InGa5N6 (Cm), +2% [001] uniaxial strain by PET-OMAD-S (machine-learned potential) -> volume 12.2 Å³/atom
Cd2SSe (P-4m2), P-4m2 order with 67% unlike pairs by PET-OMAD-S (machine-learned potential) -> volume 26.4 Å³/atom
GaBN2 (R3m), 5 GPa by GGA-PBEsol -> volume 8.4 Å³/atom
fcc iron (Fm-3m) by PET-OMat-S (machine-learned potential) (remark: not the ground state) -> volume 10.3 Å³/atom [observed: volume 11.58 Å³/atom (diffraction)]
Co4Mn3Al (Im-3m) by optB88-vdW -> volume 11.4 Å³/atom
cubic tungsten carbide by r2SCAN+SOC -> volume 10.4 Å³/atom [observed: WC (P-6m2): volume 10.38 Å³/atom (300 K, diffraction)]
Fe3Co (Cmmm), +1.5% [001] uniaxial strain by DFT-LDA -> volume 10.5 Å³/atom
L21 Ni2MnGe by PW91 -> volume 12.2 Å³/atom
BaWSb2 (I4/mmm) by MACE-MPA-0 (machine-learned potential) -> volume 28.7 Å³/atom
FeCo2Ni (P4/mmm), +1% uniaxial strain along [100] by MEAM (force field) -> volume 11.3 Å³/atom
Ga3AlAs2Bi2 (Cm) by PET-OMat-S (machine-learned potential) -> volume 28.4 Å³/atom
rutile TiO2 (P42/mnm), -1% biaxial strain in the (001) plane by GFN1-xTB (tight binding) -> volume 9.1 Å³/atom [observed: unstrained TiO2 (P42/mnm): volume 10.39 Å³/atom (diffraction)]
InGa3As2Sb2 (Pm), -3% isotropic strain within the (001) plane by GGA-PBE -> volume 27.3 Å³/atom
PZT 50/50 (I4mm), -1.6% isotropic strain within the (001) plane by PET-MAD-S 1.6 (machine-learned potential) -> volume 13.6 Å³/atom
K2VF7 (Pmmn) by PBE+U -> volume 16.5 Å³/atom
GaAlN2 (P3m1) by PET-MAD-S 1.6 (machine-learned potential) -> volume 10.9 Å³/atom
YIn3 (Pm-3m), 10 GPa by GGA-PBEsol -> volume 21.0 Å³/atom [observed: YIn3 (Pm-3m) at ambient pressure: volume 24.33 Å³/atom (diffraction)]
HgGeO3 (R32) by GGA-PBE -> volume 12.3 Å³/atom
LaBiAl2O6 (P42/mcm), -2% isotropic strain within the (001) plane by r2SCAN+D3(BJ) -> volume 10.4 Å³/atom
BaLaNi2S6 (Fm-3m) by PET-OMat-S (machine-learned potential) -> volume 19.5 Å³/atom
Ga4AlSbAs4 (I-4m2) by GFN1-xTB (tight binding) -> volume 24.5 Å³/atom
Bi2RuAlO6 (P4/mmm), 8 GPa by PET-OMat-S (machine-learned potential) -> volume 11.3 Å³/atom
NaYBi6 (P4/mmm) by revPBE (remark: doubtful: it relaxed to a cell whose proportions differ from the given one's by over 8%) -> volume 31.8 Å³/atom
Sc2In (P63/mmc), -3.6% isotropic strain within the (10-10) plane by r²SCAN -> volume 22.1 Å³/atom